chalcopyrite ZnGeAs2 (I-42d), +2.4% biaxial strain in the (110) plane
functional: GGA-PBEsol
atomic volume: 23.1 Å3/atom
measured: unstrained ZnGeAs2 (I-42d): volume = 22.40 Å³/atom (diffraction)

ScTiSnN (P6$_3$mc, No. 186)
functional: MS2
remark: doubtful: it includes the strain energy of another functional's geometry
formation energy from the elements: -1.26 eV/atom

Sr5MgO6 (C2/m), +3% biaxial strain in the (100) plane, other dimensions held
functional: r²SCAN
average nearest-neighbour interatomic distance: 2.472 Å
shortest Sr–neighbor distance in the first coordination shell: 2.535 Å
longest Sr bond length in the first coordination shell: 2.747 Å

AlCo$_2$Ni (P4/mmm, No. 123)
functional: HISS
remark: doubtful: it relaxed to a cell whose proportions differ from the given one's by over 8%
DOS within ~0.4 eV of E$_F$: 0.210 states/eV per atom
electron spin polarization in an energy window around E$_F$: -4.20 %
maximum local spin moment: 1.827 Bohr magnetons

Si2Sb2TeSe5 (P1, #1), at 2 GPa
functional: r2SCAN+D3(BJ)
longest Sb bond length in the first coordination shell: 3.016 Å
dilatation ΔV/V: -6.209 %

NaFeO$_3$ (R$\bar{3}$, No. 148)
functional: r²SCAN
lowest optical phonon frequency at Γ (imaginary shown as negative): 192.1 1/cm

SrCaCdGa (F$\bar{4}$3m, No. 216)
functional: LDA
DOS within ~0.2 eV of E$_F$: 0.624 states/eV per atom
Fermi-surface average of v$_F$: 5.998 10⁵ m/s

CrB-type YSi (Cmcm), -1.5% uniaxial strain along [010]
functional: CHGNet 0.3.0 (machine-learned potential)
lowest optical phonon frequency at Γ (imaginary shown as negative): 72.45 1/cm

ordered In$_{0.5}$Ga$_{0.5}$N (P3m1, No. 156), at 1.5 GPa
functional: GGA-PBEsol
calculated direct band gap: 0.335 eV
measured: In0.5Ga0.5N (alloy, wurtzite, P63mc): band gap = 1.75 eV (film, 295 K, optical absorption)

FePt$_5$ (Cmmm, No. 65)
functional: GGA-PBEsol
polycrystalline longitudinal sound velocity: 4.492 km/s
polycrystalline shear wave velocity: 2.207 km/s
θ$_D$ from elastic constants: 302.1 K

Ti$_2$VCu (P4$_2$/mmc, No. 131)
functional: r2SCAN+D3(BJ)
atomic volume: 14.0 Å3/atom

Sc$_2$SSe$_2$ (Immm, No. 71)
functional: PET-OMAD-S (machine-learned potential)
VRH shear modulus G: 34.90 GPa
Hill Young's modulus E$_H$: 85.67 GPa
Poisson's ratio (Hill): 0.227
polycrystalline longitudinal sound velocity: 4.860 km/s
polycrystalline shear wave velocity: 2.888 km/s
θ$_D$ from elastic constants: 338.7 K

titanium disulfide (TiS$_2$) (I4$_1$/amd, No. 141)
functional: WC
DOS within ~0.2 eV of E$_F$: 0.170 states/eV per atom

Zr4CO3 (P2/m), on the lattice of Zr4CN3
functional: r²SCAN
DOS within ~0.2 eV of E$_F$: 0.339 states/eV per atom

ordered CuBr$_{1.5}$Cl$_{0.5}$ (Pm, No. 6)
functional: rVV10+SOC
DOS within ~0.2 eV of E$_F$: 0.646 states/eV per atom
maximum local spin moment: 0.338 Bohr magnetons
maximum magnitude of the site-projected orbital moment: 0.012 Bohr magnetons

K$_2$HOCl (P2$_1$/m, No. 11), -1% uniaxial strain along [001]
functional: r²SCAN
lowest optical phonon frequency at Γ (imaginary shown as negative): 56.89 1/cm
one-third of the trace of the high-frequency dielectric tensor: 2.280
orientationally averaged refractive index in the long-wavelength limit: 1.510

RbMgAgTe$_2$ (I$\bar{4}$m2, No. 119), +1% uniaxial strain along [001], other dimensions held
functional: GGA-PBEsol
strain energy E$_s$: 0.335 meV/atom
uniaxial stress (tension positive): 0.344 GPa

Rb$_2$NaIrO$_6$ (Fm$\bar{3}$m, No. 225)
functional: evGW0@PBEsol
calculated direct band gap: 1.880 eV
median optical transition energy: 3.472 eV

ordered ZnS$_{0.4}$Se$_{0.4}$Te$_{0.2}$ (R3m, No. 160)
functional: PET-MAD-S 1.6 (machine-learned potential)
lowest optical phonon frequency at Γ (imaginary shown as negative): 38.58 1/cm

alpha-BaHfP$_2$O$_8$, -0.75% uniaxial strain along [001]
functional: PET-OMat-S (machine-learned potential)
strain energy E$_s$: 0.246 meV/atom
uniaxial stress (tension positive): -0.635 GPa

ordered Hg$_{0.25}$Zn$_{0.75}$Se$_{0.5}$Te$_{0.5}$ (Cm, No. 8)
functional: GLLB-SC
m$_e$*: 0.06 m₀

InBN$_2$ (P$\bar{4}$m2, No. 115)
functional: LDA
remark: doubtful: it includes the strain energy of another functional's geometry
formation energy from the elements: -0.30 eV/atom

MgPtPd$_2$ (P4/mmm, No. 123)
functional: PBEsol+DMFT
max. long-lived d moment (PM state): 0.043 Bohr magnetons
largest instantaneous d-shell moment m$_{inst}$: 0.615 Bohr magnetons
QP mass enhancement: 1.037

Hf$_2$CrN (Immm, No. 71)
functional: HSE
remark: doubtful: it relaxed to a cell whose proportions differ from the given one's by over 8%
atomic volume: 15.9 Å3/atom